{"formula": "CuCN", "sg": "P6mm", "case": "+1.2% biaxial strain in the (11-20) plane", "xc": "SCAN+rVV10", "orientationally averaged effective hole mass (harmonic average) [m0]": 2.113, "ΔE vs. the undeformed cell [meV atom⁻¹]": 4.346, "⟨σ_∥⟩ (tension positive) [GPa]": 4.328}
{"formula": "intermetallic PtAuSn6", "sg": "R-3, no. 148", "xc": "r²SCAN", "atomic volume [Å³ per atom]": 25.0}
{"formula": "titanium nickel silicide TiNiSi3", "sg": "Cmmm, no. 65", "case": "fixed ZrNiSi3 cell", "xc": "HSE", "D(E) averaged from about 0.2 eV below to about 0.2 eV above E_F [states/eV per atom]": 0.220}
{"formula": "Ga2SiSe", "sg": "Cm, no. 8", "xc": "GGA-PBEsol", "energy difference ΔE with respect to the I-42d ordered configuration [meV atom⁻¹]": 53.80}
{"formula": "Pb2Cd2SSe3", "sg": "Cm", "xc": "GGA-PBEsol", "orientationally averaged effective hole mass (harmonic average) [m0]": 0.415}
{"formula": "LiVIrAl", "sg": "F-43m", "xc": "HISS", "atomic volume [Å³ per atom]": 12.9}
{"formula": "titanium hafnium tin sulfide TiHfSn2S8", "sg": "P2/m, no. 10", "xc": "LDA", "D(E) averaged from about 0.4 eV below to about 0.4 eV above E_F [states/eV per atom]": 0.227}
{"formula": "intermetallic PtAgCuAl", "sg": "Pmmm, no. 47", "case": "(001) biaxial strain, ε = -1.6%", "xc": "EAM (force field)", "remark": "doubtful: it relaxed to a cell whose proportions differ from the given one's by over 8%", "atomic volume [Å³ per atom]": 14.4}
{"formula": "COSe", "sg": "R3m", "case": "at 2 GPa", "xc": "rev-vdW-DF2", "theoretical energy gap [eV]": 3.45}
{"formula": "BeCN2", "sg": "I-42d, no. 122", "xc": "r²SCAN", "orientationally averaged effective hole mass (harmonic average) [m0]": 1.759}
{"formula": "Zr4Ir2Co", "sg": "R-3m", "case": "at 4 GPa", "xc": "GGA-PBEsol", "net spin moment [μ_B/atom]": 0.12}
{"formula": "intermetallic CoNiCuAl2", "sg": "P3m1, no. 156", "case": "9 GPa", "xc": "EAM (force field)", "atomic volume [Å³ per atom]": 13.7}
{"formula": "Sr2Ca2SiGe", "sg": "Imma, no. 74", "case": "(001) biaxial strain, ε = +3%", "xc": "PBE0", "theoretical energy gap [eV]": 1.72}
{"formula": "intermetallic Nb3MoAl4", "sg": "Pmm2, no. 25", "xc": "vdW-DF2", "remark": "doubtful: it includes the strain energy of another functional's geometry", "energy difference ΔE with respect to the I4mm ordered configuration [meV atom⁻¹]": -3.154}
{"formula": "intermetallic WRh3", "sg": "I4/mmm, no. 139", "xc": "mBEEF", "ΔE_f [eV atom⁻¹]": -0.27}
{"formula": "YNi2", "sg": "Fd-3m", "xc": "LDA", "atomic volume [Å³ per atom]": 14.2, "experiment": "volume = 15.26 Å³/atom (diffraction)"}
{"formula": "lead niobium oxide Pb3Nb2O8", "sg": "R-3m, no. 166", "case": "fixed Ba3Nb2O8 cell", "xc": "r²SCAN", "CBM effective mass [m0]": 1.60}
{"formula": "intermetallic FeCoGa", "sg": "P3m1, no. 156", "xc": "PBEsol+DMFT", "maximum long-time d-shell magnetic moment in the paramagnetic phase [μ_B]": 2.400, "maximum instantaneous local moment of a d shell [μ_B]": 2.652}
{"formula": "Zn4TeSSe2", "sg": "P1, no. 1", "xc": "r²SCAN", "CBM effective mass [m0]": 0.15}
{"formula": "Sn3SeTe2", "sg": "C2/c, no. 15", "case": "(001) biaxial strain, ε = -2.4%", "xc": "r²SCAN", "largest Sn–ligand distance in the first coordination shell [Å]": 3.206, "lattice strain Δd/d_0 of the (001) planes [%]": 2.529}
{"formula": "intermetallic MgMnRu2", "sg": "R-3m, no. 166", "case": "(0001) biaxial strain, ε = +3%", "xc": "GGA-PBEsol", "atomic volume [Å³ per atom]": 13.9}
{"formula": "MgAl2Se2S2", "sg": "C2, no. 5", "xc": "r²SCAN", "Voigt–Reuss–Hill shear modulus [GPa]": 22.42, "VRH-averaged elastic modulus E [GPa]": 57.68, "ν_VRH": 0.286, "aggregate compressional wave velocity V_P [km s⁻¹]": 4.967, "transverse elastic wave velocity in the polycrystal [km s⁻¹]": 2.718}
{"formula": "Mn3Ge", "sg": "P63/mmc", "case": "+2.4% uniaxial strain along [1-100], other dimensions held", "xc": "EV93", "net spin moment [μ_B/atom]": 1.25, "experiment": "unstrained Mn3Ge (D0_22, I4/mmm): saturation moment per atom = 0.23 μB (298 K, composition Mn3.4Ge)"}
{"formula": "FeIr2Zn", "sg": "R-3m", "case": "spins parallel", "xc": "GGA-PBEsol", "net spin moment [μ_B/atom]": 0.70}
{"formula": "Mn4Pd3Ni", "sg": "I4/mmm", "xc": "GGA-PBEsol", "D(E) averaged from about 0.2 eV below to about 0.2 eV above E_F [states/eV per atom]": 0.514, "degree of spin polarisation around E_F [%]": -45.32, "largest local spin magnetic moment μ_spin [μ_B]": 3.766, "magneto-crystalline anisotropy energy per atom (positive values indicate an easy axis) [meV atom⁻¹]": 0.003, "K_MCA (> 0 for an easy axis) [MJ/m³]": 0.038, "orbital moment m_orb of the most strongly magnetic element [μ_B]": 0.010}
{"formula": "W3NbS6Te2", "sg": "Imm2, no. 44", "xc": "HSE06+D3(BJ)", "theoretical energy gap [eV]": 0.00}
{"formula": "scandium manganese chloride ScMnCl5", "sg": "C2/c, no. 15", "case": "↑↑↓↓ spin order", "xc": "HSE", "net spin moment [μ_B/atom]": 0.00}
{"formula": "Li2Si3O7", "sg": "Pbcm, no. 57", "case": "uniaxial strain ε = -0.8% along [100]", "xc": "PET-OMat-S (machine-learned potential)", "atomic volume [Å³ per atom]": 12.3, "experiment": "unstrained Li2Si3O7 (Pbcm): volume = 11.95 Å³/atom (298 K, diffraction)"}
{"formula": "barium nickel oxide BaNiO2", "sg": "Cmcm, no. 63", "case": "(100) biaxial strain, ε = +2.4%", "xc": "r²SCAN", "remark": "doubtful", "orientationally averaged effective hole mass (harmonic average) [m0]": 1.500}
{"formula": "MoNbSeTe3", "sg": "P3m1", "xc": "HSE", "net spin moment [μ_B/atom]": 0.16}
{"formula": "ferruccite (NaBF4)", "case": "uniaxial strain ε = +2.4% along [001]", "xc": "GGA-PBEsol", "remark": "without LO-TO splitting", "highest-frequency Γ mode without LO–TO splitting [cm⁻¹]": 1090}
{"formula": "BaYSe2F", "sg": "P4/mmm", "xc": "PET-MAD-S 1.6+D3(BJ) (machine-learned potential)", "ΔE_f [eV atom⁻¹]": -2.92}